formula & symmetry & case & measured & functional & result \\
\hline
Li8V9O12(AsO4)7 & Pm & - & - & r2SCAN+U & volume per atom 12.1 Å3/atom \\
PtSnS & Pca21, no. 29 & - & PtSnS (orthorhombic): density = 10.06 g/cm³ (X-ray density) & GGA-PBE & calculated density 9.63 g/cm3; energy above the lowest-energy combination of other phases -80 meV per atom; crystal binding energy relative to isolated atoms 4.49 eV per atom \\
Ti4Co7Si3 & R-3, no. 148 & - & - & r²SCAN & volume per atom 11.9 Å3/atom \\
BaB2Se6 & Cmce, no. 64 & - & - & r²SCAN & magnetic moment 0.00 μB/atom \\
KNiSn3 & Pm-3m, no. 221 & - & - & r²SCAN & calculated density 5.71 g/cm3; energy above the lowest-energy combination of other phases 301 meV per atom; crystal binding energy relative to isolated atoms 3.00 eV per atom; total DOS at the Fermi energy 0.79 per eV per atom \\
CaThF6 & Fm-3m, no. 225 & - & - & HSE06 & calculated direct gap Eg^dir 9.13 eV; calculated density 3.53 g/cm3 \\
RbReF6 & R-3m & - & - & r²SCAN & calculated density 4.84 g/cm3; energy above the lowest-energy combination of other phases -49 meV per atom; crystal binding energy relative to isolated atoms 4.34 eV per atom \\
RbMo3S3 & P63/m, no. 176 & - & - & GGA-PBE & volume per atom 23.4 Å3/atom \\
ZrBrCl & Pnma, no. 62 & - & - & r2SCAN+rVV10 & magnetic moment 0.00 μB/atom \\
La2O2(O2) & C2/m, no. 12 & - & - & r²SCAN & rigidity modulus 53 GPa; Young's modulus of elasticity 141 GPa \\
La2Fe2As3 & P2/c, no. 13 & - & - & r²SCAN & volume per atom 23.2 Å3/atom \\
Cs2Cu3Zn3Se6 & R32, no. 155 & - & - & r2SCAN+rVV10 & calculated density 5.62 g/cm3; energy above the lowest-energy combination of other phases 38 meV per atom; crystal binding energy relative to isolated atoms 3.27 eV per atom; total DOS at the Fermi energy 0.43 per eV per atom \\
CuFe2InTe4 & I-42m & - & - & r²SCAN & maximum local magnetic moment 3.28 μ_B; Js 0.00 T; FM stabilisation energy against the most favourable competing order -157 meV per magnetic atom \\
RbPaF6 & Cmme, no. 67 & - & volume = 17.73 Å³/atom (diffraction) & r²SCAN & volume per atom 18.0 Å3/atom \\
SnAs2Te4 & R-3m, no. 166 & - & - & r2SCAN+rVV10 & calculated density 6.32 g/cm3; energy above the lowest-energy combination of other phases 26 meV per atom; crystal binding energy relative to isolated atoms 2.86 eV per atom; total DOS at the Fermi energy 0.07 per eV per atom \\
CsAsF6 & P42/mmc & - & - & GGA-PBE & magnetic moment 0.00 μB/atom \\
Rb7V2Cl11 & C2/m & - & - & r2SCAN+rVV10 & calculated density 3.26 g/cm3; energy above the lowest-energy combination of other phases 35 meV per atom; crystal binding energy relative to isolated atoms 3.64 eV per atom \\
BaLaCuNiO5 & P4/mmm, no. 123 & - & - & r²SCAN & magnetic moment 0.07 μB/atom \\
Au3SBr & R3m, no. 160 & - & - & vdW-DF3-opt2 & calculated density 9.23 g/cm3; energy above the lowest-energy combination of other phases 123 meV per atom \\
osmium dioxide & P21/c, no. 14 & - & - & r²SCAN & magnetic moment 0.00 μB/atom \\
TiVGe & I4/mmm, no. 139 & - & - & r²SCAN & calculated density 6.34 g/cm3; crystal binding energy relative to isolated atoms 5.04 eV per atom \\
ordered Cs0.5Na1.5ThF6 & P-1, no. 2 & - & - & r²SCAN & volume per atom 16.5 Å3/atom \\
Ir2MnSb & I4/mmm & - & - & r²SCAN & ΔHf -0.20 eV per atom \\
AcO(NO3) & Pmmn, no. 59 & - & - & r2SCANh & calculated energy band gap 3.80 eV \\
Tc2MnB3 & Cmcm & - & - & r²SCAN & maximum local magnetic moment 2.72 μ_B; Js 0.00 T; abs(P(EF)) 0.0 %; FM stabilisation energy against the most favourable competing order -40 meV per magnetic atom \\
YBiTe3 & R3m & start: r²SCAN & - & GW (G0W0@r2SCAN) & calculated energy band gap 1.51 eV \\
FeO & I4/mmm & - & FeO (cubic, Fm-3m): density = 6 g/cm³ (298 K) & r2SCAN+U & calculated density 5.75 g/cm3 \\
hexagonal GeSb4Te7 & P-3m1 & - & - & HSE06 & calculated direct gap Eg^dir 0.42 eV \\
La2Hf2Ta2N5 & R-3m, no. 166 & - & - & r²SCAN & ΔHf -1.41 eV per atom \\
La2FeScO6 & R-3, no. 148 & - & - & r2SCAN+U & volume per atom 12.8 Å3/atom \\
Fe3NiP2 & Pmn21, no. 31 & - & - & GGA-PBE & maximum local magnetic moment 1.67 μ_B; Js 0.70 T; abs(P(EF)) 11 %; FM stabilisation energy against the most favourable competing order 14 meV per magnetic atom \\
rubidium chloride & Pm-3m, no. 221 & - & RbCl (Fm-3m): volume = 35.60 Å³/atom (diffraction) & r2SCAN+rVV10 & volume per atom 29.3 Å3/atom \\